Simulation summary

Q: What does MACE-MPA-0 (machine-learned potential) give for ZrTiSi2 (space group Cmmm)?
A: The bulk elastic modulus is 115 GPa.

Task: estimate the PET-MAD-S 1.6 (machine-learned potential) result for Hg₃S₂Se (space group I-4m2, No. 119).
Answer: bulk elastic modulus 51 GPa

Task: estimate the PET-OMat-S (machine-learned potential) result for SnGe₄Si (space group P3m1, No. 156).
Answer: bulk elastic modulus 54 GPa

Q: What does DFT (PBEsol) give for boron arsenide (BAs) (space group P6₃mc, No. 186) (fixed BP cell)?
A: The bulk elastic modulus is 262 GPa.
Experimentally, unstrained BAs (cubic, F-43m) has a bulk modulus of 148 GPa.

Task: estimate the MACE-MPA-0 (machine-learned potential) result for SrPbSn2O6 (space group Amm2).
Answer: bulk elastic modulus 123 GPa

Q: What does PET-OMAD-S (machine-learned potential) give for the magnesium copper zinc sulfide Mg₂CuZnS₄ (space group P4mm, No. 99)?
A: The bulk elastic modulus is 89 GPa.

Q: What does DFT (PBE) give for IrCu (space group P-6m2)?
A: The bulk elastic modulus is 233 GPa.

Q: What does SevenNet-0 (machine-learned potential) give for monoclinic hafnium oxide?
A: The bulk elastic modulus is 168 GPa.
As measured, it has a bulk modulus of 195 GPa (X-ray diffraction under pressure).

Q: What does r2SCAN meta-GGA give for HfNbB4 (space group P6/mmm)?
A: The bulk elastic modulus is 276 GPa.

Q: What does SevenNet-l3i5 (machine-learned potential) give for intermetallic Zr₅AgSn₃ (space group P6₃/mcm, No. 193)?
A: The bulk elastic modulus is 107 GPa.

Task: estimate the MACE-MPA-0 (machine-learned potential) result for the niobium chromium nitride NbCrN₂ (space group P-6m2, No. 187).
Answer: bulk elastic modulus 274 GPa

Q: What does DFT (PBE) give for Al₈P₇As (space group Cm, No. 8)?
A: The bulk elastic modulus is 81 GPa.